VNbC2 [P-6m2] (-2% biaxial strain in the (0001) plane) was studied in revPBE, where its mean atomic volume equals 10.0 Å3/atom.
TaNbVN3 (tantalum niobium vanadium nitride) [P-6, No. 174] (+3% biaxial strain in the (11-20) plane) was studied in PET-OMat-S (machine-learned potential), where its mean atomic volume equals 11.3 Å3/atom.
Nb3WO8 [C2/m] (-0.75% biaxial strain in the (001) plane) was studied in DFT-r2SCAN, where its mean atomic volume equals 11.5 Å3/atom.
Within DFT-PBE, Ge5HfN8 [Pm] is found to have a mean atomic volume of 13.6 Å3/atom.
Within DFT-PBEsol, NaLiTa2O4 (sodium lithium tantalum oxide) [P-3m1, No. 164] (+0.8% biaxial strain in the (0001) plane) is found to have a mean atomic volume of 10.3 Å3/atom.
cubic LaAlO3 (+1.6% biaxial strain in the (001) plane) was studied in PBEsol+D3(BJ), where its mean atomic volume equals 10.8 Å3/atom. Experimentally, unstrained LaAlO3 (Pm-3m) has a volume of 11.11 Å³/atom (diffraction).
ordered Hf0.5Zr0.5 [P-6m2, No. 187] (+1.5% biaxial strain in the (0001) plane) was studied in DFT-r2SCAN, where its mean atomic volume equals 23.3 Å3/atom.
Within DFT-PBEsol, MnS2 (manganese sulfide) [Fd-3m, No. 227] (no spin) is found to have a mean atomic volume of 14.8 Å3/atom. Experiment gives MnS2 (Pa-3) a volume of 18.76 Å³/atom (diffraction).
Within PET-OMat-S (machine-learned potential), B11 TiAg (at 3 GPa) is found to have a mean atomic volume of 17.0 Å3/atom. Experiment gives TiAg (P4/mmm) at ambient pressure a volume of 17.17 Å³/atom (diffraction).
Within PBE+D2, cubic SrF2 [Fm-3m, No. 225] is found to have a mean atomic volume of 16.2 Å3/atom. Experiment gives SrF2 (Fm-3m) a volume of 15.54 Å³/atom (diffraction).
CoAg intermetallic [P-6m2, No. 187] was studied in DFT-PBE, where its mean atomic volume equals 14.5 Å3/atom.
Pb5Ge3Si2 [Cm] was studied in PET-MAD-S 1.6 (machine-learned potential), where its mean atomic volume equals 31.3 Å3/atom.